When NbMoPd (P4/nmm, #129) ((001) in-plane biaxial strain of +2%) is calculated with HSE06 hybrid DFT, the volume is 16.3 Å³/atom.
We ran r2SCAN meta-GGA on Cs2ZnSi (Cmcm, #63) and found that its volume is 38.1 Å³/atom.
When MgCd2S3 (Immm, #71) is calculated with DFT (PBEsol), the volume is 18.9 Å³/atom.
When ordered Mg0.5Cd0.5S (P1, #1) is calculated with r2SCAN meta-GGA, the volume is 23.3 Å³/atom.
Measurements on Ce2O2Te (I4/mmm) find a volume of 21.57 Å³/atom (diffraction). When cerium oxytelluride (P-3m1, #164) is calculated with SevenNet-l3i5 (machine-learned potential), the volume is 21.3 Å³/atom.
When ordered Mg0.5Zn0.5S0.25Te0.5Se0.25 (Pm, #6) is calculated with TPSS, the volume is 27.1 Å³/atom.
When CaCo2Si2 (I4/mmm, #139) (+1% uniaxial strain parallel to [110]) is calculated with DFT (PBEsol), the volume is 14.6 Å³/atom.
We ran r2SCAN-L on AgAuSn (F-43m, #216) and found that its volume is 22.9 Å³/atom.
When MoCu4Al (Cmmm, #65) is calculated with DFT (PBEsol), the volume is 12.6 Å³/atom.
We ran HSE06 hybrid DFT on Al3Ni2 (Immm, #71) ((100) in-plane biaxial strain of -1%) (remark: doubtful: it relaxed to a cell whose proportions differ from the given one's by over 8%) and found that its volume is 13.2 Å³/atom.
Experiment gives unstrained Si (Fd-3m) a volume of 20.02 Å³/atom (298 K, diffraction). We ran modified Tersoff (force field) on hexagonal diamond silicon (-0.5% uniaxial strain parallel to [0001]) and found that its volume is 19.9 Å³/atom.
When CsNaOsO4 (I-4, #82) is calculated with optPBE-vdW, the volume is 23.7 Å³/atom.
We ran r2SCAN meta-GGA on gallium antimonide (R-3m, #166) and found that its volume is 29.1 Å³/atom.
When Nb5Pb (P2/m, #10) is calculated with r2SCAN+rVV10+SOC, the volume is 18.7 Å³/atom.
When ordered In0.6Al0.4P0.4As0.6 (R3m, #160) is calculated with DFT (PBEsol), the volume is 24.8 Å³/atom.
When TaNbWSi6 (P2, #3) is calculated with DFT (PBEsol), the volume is 14.0 Å³/atom.
We ran PBEsol+U on CsRbK2ZnAs2 (R3m) and found that its volume is 39.0 Å³/atom.
We ran r2SCAN meta-GGA on ThCdNAs (R-3m, #166) (+1.5% uniaxial strain parallel to [11-20]) and found that its volume is 21.1 Å³/atom.
We ran r2SCAN meta-GGA on calcium nitride chloride (R-3m, #166) and found that its volume is 18.9 Å³/atom.
When RbCrS2 (R3m) (-1% biaxial strain in the (10-10) plane) is calculated with DFT-LDA, the volume is 19.7 Å³/atom.
When ordered Rb0.5Li0.5Cl (P4/nmm, #129) (+0.8% uniaxial strain parallel to [001]) is calculated with PET-OMat-S (machine-learned potential), the volume is 27.2 Å³/atom.
When CdSn4Se5 (I4/m, #87) is calculated with DFT-LDA, the volume is 25.0 Å³/atom.
In the lab, unstrained SbNbO4 (Pna21) shows a volume of 13.47 Å³/atom (diffraction). When SbNbO4 (Cmc21, #36) ((001) in-plane biaxial strain of -0.8%) is calculated with HSE06 hybrid DFT, the volume is 13.9 Å³/atom.
We ran r2SCAN meta-GGA on La8Se3O (Cm, #8) and found that its volume is 32.9 Å³/atom.
When magnesium selenide (I-4m2, #119) is calculated with SOGGA, the volume is 26.0 Å³/atom.
We ran HSE06 hybrid DFT on Ta2NiAl3 (R-3m, #166) and found that its volume is 14.6 Å³/atom.
Experimentally, MgTiO3 (R-3) has a volume of 10.25 Å³/atom (diffraction). We ran rigid-ion Morse (force field) on magnesium titanate (Cmcm, #63) and found that its volume is 10.1 Å³/atom.
When BaMgGaSn2 (I-4m2, #119) is calculated with SevenNet-0 (machine-learned potential), the volume is 29.3 Å³/atom.
In the lab, EuAg2Si2 (I4/mmm) shows a volume of 19.37 Å³/atom (diffraction). When EuAg2Si2 (I4/mmm, #139) is calculated with PBEsol+U, the volume is 19.1 Å³/atom.
When ZnSiPSb (Cc, #9) ((001) in-plane biaxial strain of -0.75%) is calculated with PBEsol+D3(BJ), the volume is 21.8 Å³/atom.
We ran MACE-MPA-0 (machine-learned potential) on NiPd3In8 (Pm-3m, #221) and found that its volume is 22.0 Å³/atom.
When Nb5Pb3 (Cmmm, #65) is calculated with HISS, the volume is 19.8 Å³/atom.